Calculations on Al substituting for Si in MgSiO3 in C2/m (16.7% Al) with DFT-PBEsol yield a unit-cell parameter a of 10.73 Å, a b of 2.809 Å, a c of 6.326 Å, an average nearest-neighbor distance at the doped site of 1.774 Å and a relative change in mean atomic volume of 0.598 %.
With DFT-PBEsol, we obtain for In$_{2}$TeS in Pmn2$_{1}$, orthorhombic a unit-cell parameter a of 4.177 Å, a b of 11.11 Å, a c of 4.633 Å, a ρ of 6.016 g/cc, a mean distance to the closest neighbouring atom of 2.667 Å and a minimum distance between any two atoms of 2.509 Å.
With DFT-r2SCAN, we obtain for ScCu$_{2}$InO$_{4}$ in P$\bar{3}$m1, trigonal a unit-cell parameter a of 3.266 Å and a c of 11.50 Å.
With DFT-PBEsol, we obtain for As substituting for Te in PtTe2 in P-3m1 (1 in 18) a unit-cell parameter a of 4.028 Å, a c of 5.107 Å, a mean dopant-site bond length (CN = 3) of 2.576 Å and a relative change in mean atomic volume of -1.507 %.
Calculations on Si substituting for Ge in ilmenite-type ZnGeO3 in R-3 (1 in 8) with DFT-PBE yield a unit-cell parameter a of 5.015 Å, a c of 14.05 Å, a mean dopant-site bond length (CN = 6) of 1.830 Å and a relative change in mean atomic volume of -1.107 %.
Calculations on fergusonite yttrium niobate with DFT-r2SCAN yield a unit-cell parameter a of 7.083 Å, a b of 10.98 Å, a c of 5.093 Å and a conventional-cell β of 131.8 °. In the lab, it shows a = 7.645, b = 10.999, c = 5.317 Å (structure refinement by Weitzel & Schröcke, on the paper's own axes).
With DFT-PBE, we obtain for GeSi3C3Sn in P3m1 a unit-cell parameter a of 3.403 Å, a c of 11.40 Å, a ρ of 4.526 g/cc, a mean distance to the closest neighbouring atom of 1.968 Å and a minimum distance between any two atoms of 1.871 Å.
With DFT-PBE, we obtain for AlZr in P$\bar{6}$m2, hexagonal a unit-cell parameter a of 3.067 Å, a c of 4.915 Å, a ρ of 4.903 g/cc, a mean distance to the closest neighbouring atom of 3.029 Å and a minimum distance between any two atoms of 3.029 Å. When AlZr (Cmcm) is measured, the density is 5.02 g/cm³ (X-ray density, Guinier X-ray diffraction).
Calculations on copper substituting for zinc (site 1 of 2) in MgZnO$_{2}$ in P3m1, trigonal (substituted fraction x = 1/8) with DFT-PBEsol yield a unit-cell parameter a of 3.262 Å, a c of 10.28 Å, a mean dopant-site bond length (CN = 4) of 1.983 Å and a relative change in mean atomic volume of -0.189 %.
Calculations on ZrGeSi in Fdd2 with DFT-PBE yield a unit-cell parameter a of 5.201 Å, a b of 9.115 Å, a c of 8.843 Å, a ρ of 6.082 g/cc, a mean distance to the closest neighbouring atom of 2.707 Å and a minimum distance between any two atoms of 2.690 Å.
With DFT-PBEsol, we obtain for gallium substituting for germanium in GeSi$_{2}$ in P$\bar{3}$m1, trigonal (biaxially strained by +1% in the (0001) plane ({111} in cubic notation), substituted fraction 1/8) a unit-cell parameter a of 3.934 Å, a c of 9.511 Å, a mean dopant-site bond length (CN = 4) of 2.410 Å and a relative change in mean atomic volume of 0.394 %.
With DFT-PBEsol, we obtain for In$_{2}$AlP$_{3}$ in P$\bar{3}$m1, trigonal a unit-cell parameter a of 3.765 Å and a c of 9.219 Å.
Calculations on rhenium substituting for molybdenum in MoRu$_{2}$Al in Fm$\bar{3}$m, cubic (substituted fraction x = 1/8) with DFT-PBEsol yield a unit-cell parameter a of 6.053 Å, a mean dopant-site bond length (CN = 8) of 2.619 Å and a relative change in mean atomic volume of -0.099 %.
Calculations on titanium (Ti) in Cmcm, orthorhombic with DFT-PBEsol yield a unit-cell parameter a of 2.895 Å, a b of 5.014 Å, a c of 4.584 Å, a ρ of 4.779 g/cc, a mean distance to the closest neighbouring atom of 2.836 Å and an average distance d$_{avg}$ from Ti to the 12 nearest atoms of 2.866 Å. Experiment gives Ti (P63/mmc) a density of 4.5 g/cm³ (wire).
With PBE+D3(BJ), we obtain for TaMo2ReS8 in #44 a unit-cell parameter a of 3.164 Å, a b of 24.21 Å and a c of 5.479 Å.
Calculations on HfTiVN$_{3}$ in P3m1, trigonal with DFT-PBE (remark: doubtful) yield a unit-cell parameter a of 3.075 Å, a c of 7.375 Å, a ρ of 8.779 g/cc, a mean distance to the closest neighbouring atom of 2.140 Å and a minimum distance between any two atoms of 2.105 Å.
With DFT-PBE, we obtain for tantalum substituting for niobium in NbMo$_{2}$ in Fmmm, orthorhombic (25% Ta-doped) a unit-cell parameter a of 3.207 Å, a b of 4.560 Å, a c of 13.53 Å, a mean dopant-site bond length (CN = 8) of 2.795 Å and a relative change in mean atomic volume of 0.181 %.
Calculations on InGaS3 in R3c with DFT-r2SCAN yield a unit-cell parameter a of 6.386 Å, a c of 17.16 Å, a ρ of 4.615 g/cc, a mean distance to the closest neighbouring atom of 2.414 Å and a minimum distance between any two atoms of 2.378 Å.
Calculations on W$_{3}$Ge$_{2}$Si$_{4}$ in Fmm2, orthorhombic with DFT-PBEsol yield a unit-cell parameter a of 4.581 Å, a b of 13.75 Å, a c of 7.940 Å, a ρ of 10.75 g/cc, a mean distance to the closest neighbouring atom of 2.604 Å and a minimum distance between any two atoms of 2.592 Å.
Calculations on carbon substituting for nitrogen in InYAl$_{2}$N$_{4}$ in P$\bar{4}$2m, tetragonal (25% C-doped) with DFT-PBEsol yield a unit-cell parameter a of 4.727 Å, a c of 4.902 Å, a mean dopant-site bond length (CN = 4) of 2.127 Å and a relative change in mean atomic volume of 2.889 %.
Calculations on indium substituting for tin (10-fold site) in ZrTiSn$_{2}$ in Pmn2$_{1}$, orthorhombic (substituted fraction x = 1/16) with DFT-r2SCAN yield a unit-cell parameter a of 4.232 Å, a b of 7.275 Å, a c of 5.618 Å, a mean dopant-site bond length (CN = 10) of 3.024 Å and a relative change in mean atomic volume of 0.045 %.
Calculations on InGaAs$_{2}$ in Amm2, orthorhombic with DFT-r2SCAN yield a unit-cell parameter a of 4.157 Å, a b of 16.65 Å, a c of 11.79 Å, a ρ of 5.444 g/cc, a mean distance to the closest neighbouring atom of 2.509 Å and an average distance d$_{avg}$ from As to the 4 nearest atoms of 2.552 Å.
Calculations on Mg2CdZnO4 in Cm with DFT-r2SCAN yield a unit-cell parameter a of 20.25 Å, a b of 3.079 Å and a c of 5.383 Å.
Calculations on bismuth substituting for copper in CuSn$_{3}$O$_{4}$ in P4mm, tetragonal (substituted fraction x = 1/4) with rev-vdW-DF2 yield a unit-cell parameter a of 3.861 Å, a c of 9.452 Å, a mean dopant-site bond length (CN = 4) of 2.238 Å and a relative change in mean atomic volume of 5.637 %.
Calculations on HfZrN$_{2}$ in P$\bar{6}$m2, hexagonal with DFT-PBEsol yield a unit-cell parameter a of 3.141 Å, a c of 5.415 Å, a ρ of 10.69 g/cc, a mean distance to the closest neighbouring atom of 2.257 Å and an average distance d$_{avg}$ from N to the 6 nearest atoms of 2.263 Å.
With PBE+D3(BJ), we obtain for NbSSe in P-6m2 a unit-cell parameter a of 3.359 Å and a c of 12.21 Å.
With DFT-PBEsol, we obtain for Ga$_{4}$Sb$_{3}$P in P$\bar{4}$3m, cubic a unit-cell parameter a of 5.942 Å.
With DFT-PBEsol, we obtain for NbPS in Immm a unit-cell parameter a of 3.389 Å, a b of 4.685 Å, a c of 11.90 Å, a ρ of 5.480 g/cc, a mean distance to the closest neighbouring atom of 2.447 Å and a minimum distance between any two atoms of 2.221 Å. As measured, it has a = 3.438, b = 4.725, c = 11.88 Å (diffraction, on the paper's own axes) and a density of 5.29 g/cm³ (powder).
Calculations on a substitutional chlorine impurity in selenium (Se) in P3$_{1}$21, trigonal (-2.25% biaxial strain in the (0001) plane, 1/27 doping) with DFT-PBEsol yield a unit-cell parameter a of 3.974 Å, a c of 5.203 Å, a mean dopant-site bond length (CN = 2) of 2.591 Å and a relative change in mean atomic volume of 0.621 %.
With DFT-PBEsol, we obtain for manganese aluminum boride MAB phase a unit-cell parameter a of 2.876 Å, a b of 11.02 Å, a c of 2.804 Å, a ρ of 5.922 g/cc, a mean distance to the closest neighbouring atom of 1.996 Å and a minimum distance between any two atoms of 1.739 Å. As measured, it has a = 2.922, b = 11.072, c = 2.897 Å (powder XRD, on the paper's own axes).
With DFT-PBEsol, we obtain for SnSi$_{3}$Ge$_{4}$ in P$\bar{4}$3m, cubic a unit-cell parameter a of 5.676 Å.
With DFT-PBEsol, we obtain for mercury substituting for sodium (site 1 of 2) in Na$_{4}$LiF$_{5}$ in R$\bar{3}$m, rhombohedral (substituted fraction x = 1/12) a unit-cell parameter a of 3.234 Å, a c of 40.02 Å and a mean dopant-site bond length (CN = 6) of 2.504 Å.